{"compound": "Cs2FeO3", "space_group": "C2/c", "method": "r²SCAN+U", "cell volume per atom [Å^3/atom]": 19.4}
{"compound": "LaIrGe2", "space_group": "Cmcm, no. 63", "method": "r²SCAN", "cell volume per atom [Å^3/atom]": 20.9}
{"compound": "Ba3CdIn2O5S2", "space_group": "I-4m2, no. 119", "method": "r²SCAN", "cell volume per atom [Å^3/atom]": 19.3}
{"compound": "SiPNH6", "space_group": "P-1, no. 2", "method": "r²SCAN+D4", "cell volume per atom [Å^3/atom]": 11.8}
{"compound": "OsCl4", "space_group": "Cmmm, no. 65", "method": "r²SCAN+rVV10", "cell volume per atom [Å^3/atom]": 23.3}
{"compound": "Tl3OsO5", "space_group": "Pmma, no. 51", "method": "r²SCAN", "cell volume per atom [Å^3/atom]": 19.3}
{"compound": "RaBa2Mn2O8", "space_group": "R-3m", "method": "r²SCAN", "cell volume per atom [Å^3/atom]": 15.8}
{"compound": "ZrCoNiAl", "space_group": "F-43m, no. 216", "method": "r²SCAN", "cell volume per atom [Å^3/atom]": 14.2}
{"compound": "EuRhSn2", "space_group": "Cmcm", "method": "r²SCAN", "cell volume per atom [Å^3/atom]": 23.2}
{"compound": "Al3V(OH)12", "space_group": "P1, no. 1", "method": "r²SCAN+rVV10", "cell volume per atom [Å^3/atom]": 6.8}
{"compound": "Cu7Rh2O8", "space_group": "C2/m, no. 12", "method": "r²SCAN", "cell volume per atom [Å^3/atom]": 12.5}
{"compound": "SrCa3MnO5", "space_group": "P2_1/m, no. 11", "method": "r²SCAN+U", "cell volume per atom [Å^3/atom]": 13.8}
{"compound": "LuMg3N3", "space_group": "P6_3/mmc, no. 194", "method": "r²SCAN", "cell volume per atom [Å^3/atom]": 12.7}
{"compound": "K2Au2Sn", "space_group": "Fdd2, no. 43", "method": "r²SCAN", "cell volume per atom [Å^3/atom]": 31.1}
{"compound": "Na2PdS2", "space_group": "Immm, no. 71", "method": "HSEsol", "cell volume per atom [Å^3/atom]": 19.3}
{"compound": "NHCl4", "space_group": "P-1, no. 2", "method": "HSE06+D3", "cell volume per atom [Å^3/atom]": 21.7}
{"compound": "NaPb2IO6", "space_group": "P21/c", "method": "r²SCAN", "cell volume per atom [Å^3/atom]": 14.1}
{"compound": "U2Rh2Sn", "space_group": "P4/mbm, no. 127", "method": "PBE", "cell volume per atom [Å^3/atom]": 20.7}
{"compound": "TlSbSe2", "space_group": "C2/m, no. 12", "method": "r²SCAN", "cell volume per atom [Å^3/atom]": 29.1, "observed": "TlSbSe2 (Cmmm): volume = 28.21 Å³/atom (diffraction)"}
{"compound": "Li3MnO2F2", "space_group": "Cmmm, no. 65", "method": "r²SCAN+U", "cell volume per atom [Å^3/atom]": 8.7}
{"compound": "CaEu3N2", "space_group": "R3m, no. 160", "method": "r²SCAN", "cell volume per atom [Å^3/atom]": 24.4}
{"compound": "SeO2", "space_group": "Cmce, no. 64", "method": "r²SCAN+rVV10", "cell volume per atom [Å^3/atom]": 16.3, "observed": "SeO2 (P42/mbc): volume = 14.75 Å³/atom (286 K, diffraction)"}
{"compound": "inverse trirutile Cr2TeO6", "method": "r²SCAN+U", "cell volume per atom [Å^3/atom]": 10.4, "observed": "volume = 10.35 Å³/atom (diffraction)"}
{"compound": "KIr2Ge2", "space_group": "P4/mmm, no. 123", "method": "r²SCAN", "cell volume per atom [Å^3/atom]": 20.2}
{"compound": "Ba3Fe2TeO9", "space_group": "P6_3/mmc, no. 194", "method": "r²SCAN+U", "cell volume per atom [Å^3/atom]": 13.7}
{"compound": "TlSr2VO6", "space_group": "P2_1/c, no. 14", "method": "r²SCAN", "cell volume per atom [Å^3/atom]": 13.1}
{"compound": "beta-SbO2", "space_group": "C2/c", "method": "PBE", "cell volume per atom [Å^3/atom]": 13.5, "observed": "volume = 12.66 Å³/atom (diffraction)"}
{"compound": "GdZnIn", "space_group": "P63mc", "method": "PBE", "cell volume per atom [Å^3/atom]": 23.6}
{"compound": "calcite CaCO3", "space_group": "R-3c, no. 167", "method": "r²SCAN", "cell volume per atom [Å^3/atom]": 12.2, "observed": "volume = 12.26 Å³/atom (diffraction)"}
{"compound": "Rb2MnTiCl6", "space_group": "Cm", "method": "r²SCAN+U+rVV10", "cell volume per atom [Å^3/atom]": 26.4}
{"compound": "FrLaS2", "space_group": "R-3m, no. 166", "method": "r²SCAN+rVV10", "cell volume per atom [Å^3/atom]": 33.1}
{"compound": "NaLi(BF4)2", "space_group": "C2/m, no. 12", "method": "PBE", "cell volume per atom [Å^3/atom]": 12.3}